Simulation summary

compound & symmetry & functional & remark & volume [Å³ per atom] & measured \\
\hline
Ba₂Ag₂Cu₂Se₃S & Cm & r2SCAN & - & 23.9 & - \\
Mg4Pd2GaAl & P-6m2 & r2SCAN & - & 18.0 & - \\
PbCdSn₃Te₅ & Cm & PET-OMat-S (machine-learned potential) & - & 32.6 & - \\
InGa5TeSeS4 & Cm & r2SCAN+D3(BJ) & - & 24.5 & - \\
Rb₂TeO₂F₄ & C2/m & r2SCAN+D4 & - & 16.6 & - \\
Mg₆La₂Ge₃ & P6̄2m & PBEsol & - & 22.9 & - \\
MgHg₂Zn₂Te₅ & Imm2 & r2SCAN & - & 32.3 & - \\
LaNi4Zn2 & I4/mmm & PBEsol & - & 13.8 & - \\
V₃Mo & Fm3̄m & PBEsol & - & 13.5 & - \\
SrCaHfBiO₆ & Cm & SevenNet-0 (machine-learned potential) & - & 14.7 & - \\
ZrNb₂N & P4/nmm & PET-MAD-S 1.6 (machine-learned potential) & - & 15.3 & - \\
YScIn₂N₄ & I4̄m2 & r2SCAN & - & 12.9 & - \\
Zr₂TiS₂Se₄ & C2/m & r2SCAN+D3(BJ) & - & 23.5 & - \\
Zr3Fe2Ir & P4/mmm & r2SCAN & - & 16.9 & - \\
La₂CoAg & P2₁/m & PBEsol & - & 24.1 & - \\
SrZnOTe & Cmc2₁ & HSE06 & - & 23.9 & - \\
CsUAuSe3 & Cmcm & PBEsol & - & 28.7 & - \\
Cs₂AgAs & Cmcm & PET-MAD-S 1.6 (machine-learned potential) & - & 36.9 & - \\
BaRhIrSn₂ & I4̄m2 & PET-OMat-S (machine-learned potential) & - & 24.7 & - \\
KMnF3 & I4/mcm & PET-OMat-S+D3(BJ) (machine-learned potential) & not the ground state & 15.0 & KMnF3 (Pm-3m): volume 14.65 Å³/atom (293 K, diffraction) \\
TaP2 & P-1 & PBEsol & - & 15.6 & - \\
Ca₄Pt₂Pd & R3̄m & MS1 & - & 24.5 & - \\
BaSrPdAg & C2 & PET-OMat-S (machine-learned potential) & - & 32.1 & - \\
BaRh₂In₅ & Immm & PBEsol & - & 23.4 & - \\